- C6H9N3S2 (P21), under biaxial strain of +3% in the (001) plane, other dimensions fixed: optB88-vdW calculated lowest direct band-gap energy E_dir 1.837 eV
- CSe2 (P42/mnm): vdW-DF-cx calculated lowest direct band-gap energy E_dir 2.385 eV
- LiNaSSe3V2 (C2/m), +3% (001) biaxial strain: GW (G₀W₀@HSE06) calculated lowest direct band-gap energy E_dir 1.059 eV
- H6NiPb (R-3m), under biaxial strain of +2.4% in the (10-10) plane, other dimensions fixed: DFT-HSE06 calculated lowest direct band-gap energy E_dir 3.225 eV, energy relative to the unstrained structure 2.685 meV/atom, half-trace of the in-plane stress tensor (compression negative) 2.263 GPa
- Cs2AgAuCl6 (I4/mmm), +1.6% uniaxial strain along [001]: B3LYP calculated lowest direct band-gap energy E_dir 1.611 eV
- Al6AsP5 (Cm): SCAN calculated lowest direct band-gap energy E_dir 2.062 eV
- Al2CaTe4 (I422), +1% (110) biaxial strain: DFT-HSE06 calculated lowest direct band-gap energy E_dir 2.168 eV, energy relative to the unstrained structure 1.311 meV/atom, half-trace of the in-plane stress tensor (compression negative) 0.674 GPa
- 84R-CSi: r²SCAN+SOC calculated lowest direct band-gap energy E_dir 3.498 eV; vs lab value: CSi (cubic, F-43m): smallest direct gap = 6.0 eV (300 K)
- BrCN (Pmmn): DFT (LDA) calculated lowest direct band-gap energy E_dir 4.866 eV
- BiGaHf2Ni2 (P-4m2): QSGW calculated lowest direct band-gap energy E_dir 0.413 eV
- BaSrPBr (R3m): DFT-HSE06 calculated lowest direct band-gap energy E_dir 2.225 eV
- CsInMo2O8 (P-3m1), +2.4% strain applied along the [11-20] axis: SCAN0 calculated lowest direct band-gap energy E_dir 6.849 eV
- B20 RuGe (P213), +0.75% uniaxial strain along [001]: r²SCAN0 (remark: doubtful) calculated lowest direct band-gap energy E_dir 1.452 eV; vs lab value: unstrained RuGe (B20 cubic, P213): band gap = 0.15 eV (ceramic, electrical resistivity)
- Sr2CdH6 (P-3m1), on the lattice of Sr2MgH6: M06-SX calculated lowest direct band-gap energy E_dir 3.018 eV, hole effective mass m_h* harmonically averaged over directions 0.407 m0
- C6H2I4 (P21/c): rVV10 calculated lowest direct band-gap energy E_dir 2.470 eV
- Pb2SSn4Te5 (P3m1), -1.5% strain applied along the [11-20] axis: DFT-HSE06 calculated lowest direct band-gap energy E_dir 0.584 eV